Calculated properties

PBE0@PBE run on In5P4As [Imm2] finished: calculated bandgap = 1.44 eV
HSE06@PBE run on alpha-quartz germanium(IV) oxide, (0001)-oriented surface, 9.4 Å thin film finished: calculated bandgap = 4.96 eV; vs experimental value: bulk GeO2 (hexagonal, quartz type, P3121): band gap 6.6 eV
HSE06 run on Sn3GeTe2Se2 [Cm, no. 8] finished: calculated bandgap = 0.00 eV
PBEsol run on Al4P3Sb [Amm2] finished: calculated bandgap = 0.32 eV
HSE06 run on ZB gallium monoarsenide, (110)-oriented surface, 4.0 Å thin film finished: calculated bandgap = 2.26 eV; vs experimental value: bulk GaAs (F-43m): band gap 1.43 eV (bulk)
r²SCAN run on barium zinc fluoride [Cmc21, no. 36], (010)-oriented surface, 7.3 Å thin film finished: calculated bandgap = 5.40 eV
PBEsol run on pyrite-type iron diselenide finished: calculated bandgap = 0.00 eV; vs experimental value: FeSe2 (Pnnm): band gap 0.9 eV
PBEsol run on Au5CuSn6 [C2/m] finished: calculated bandgap = 0.00 eV
LDA run on Ge3SSeTe [P3m1] finished: calculated bandgap = 0.45 eV
HSEsol run on Tl8C4Te2SeS [R3m, no. 160] finished: calculated bandgap = 0.00 eV
HSE06@PBE run on Mg2ZnO3 [C2/m, no. 12], (010)-oriented surface, 4.5 Å thin film finished: calculated bandgap = 2.49 eV
rev-vdW-DF2 run on NiTiCl6 [R3, no. 146] finished: calculated bandgap = 1.15 eV
PW91 run on Cr2MoWN4 [Fmm2, no. 42] (remark: doubtful) finished: calculated bandgap = 0.00 eV
PBEsol run on BeZnSTe [Cm], (010) surface, 3.9 Å film finished: calculated bandgap = 3.01 eV
r2SCAN+rVV10 run on V2F3Br3, atomically thin sheet finished: calculated bandgap = 0.00 eV
r²SCAN run on rhombohedral graphite (C) [R-3m], sheet, 4 layers finished: calculated bandgap = 0.00 eV; vs experimental value: C (graphene, P6/mmm): band gap 0.26 eV (film, epitaxial monolayer on SiC, substrate-induced gap)
PBE run on NiFe [P-6m2, no. 187], (11-20)-oriented surface, 7.5 Å thin film finished: calculated bandgap = 0.00 eV
HSE06 run on Si2N2O [Cmc21], (010) surface, 8.3 Å film finished: calculated bandgap = 4.39 eV
HSE03 run on YbTe [Fm-3m], (001) surface, 15.6 Å film (remark: 4f levels left out) finished: calculated bandgap = 2.03 eV; vs experimental value: bulk YbTe (Fm-3m): optical gap 1.8 eV (optical absorption)
PBE run on IrCo4 [C2/m], (100) surface, 10.9 Å film finished: calculated bandgap = 0.00 eV
LDA run on Si2CGe [R3m, no. 160], (11-20)-oriented surface, 6.6 Å thin film finished: calculated bandgap = 0.00 eV
PBE0@PBE run on Pb5SnO6 [Pm, no. 6], atomically thin sheet, 1-layer finished: calculated bandgap = 3.89 eV
PBE run on ruthenium monoaluminide, (110)-oriented film, approximately 11 Å thick, with Ta on the outermost Al sites finished: calculated bandgap = 0.00 eV
HSE06 run on Hf4Sn2SiGeO16 [Pmmm] finished: calculated bandgap = 3.51 eV
r2SCAN+rVV10 run on SnPt2S6 [P-31m, no. 162], atomically thin sheet, 1-layer finished: calculated bandgap = 2.25 eV
PBEsol run on Ca2SeTe [R3m], (11-20) surface, 4.7 Å film finished: calculated bandgap = 2.55 eV
HSE06 run on MgCd3O4 [Amm2, no. 38], (010)-oriented surface, 12.9 Å thin film finished: calculated bandgap = 1.69 eV
HSEsol run on monoclinic Cu2GeS3 [Cc], (010) surface, 16.7 Å film finished: calculated bandgap = 1.48 eV; vs experimental value: bulk Cu2GeS3 (Cc): band gap 1.59 eV (exciton photoluminescence)
PBE+D3(BJ) run on hexagonal GaTe [P63/mmc] (remark: doubtful: the gap is so narrow that the bands may be crossed or inverted) finished: calculated bandgap = 0.03 eV; vs experimental value: GaTe (P63/mmc): smallest direct gap 1.45 eV (film, optical transmission)
HSE06@PBE run on CdHgIn2Al2O8 [Pm, no. 6] finished: calculated bandgap = 1.86 eV
PBE0@PBE run on Ga4AlIn3N8 [R-3m, no. 166] finished: calculated bandgap = 2.08 eV
HSE06@PBE run on SiGe [P63/mmc, no. 194], (0001)-oriented surface, 12.8 Å film with H-terminated surfaces finished: calculated bandgap = 1.54 eV; vs experimental value: Si0.5Ge0.5 (alloy, amorphous): optical gap 1.43 eV (film, hydrogenated a-Si,Ge:H, about 50 at.% Ge, magnetron sputtered, Tauc plot)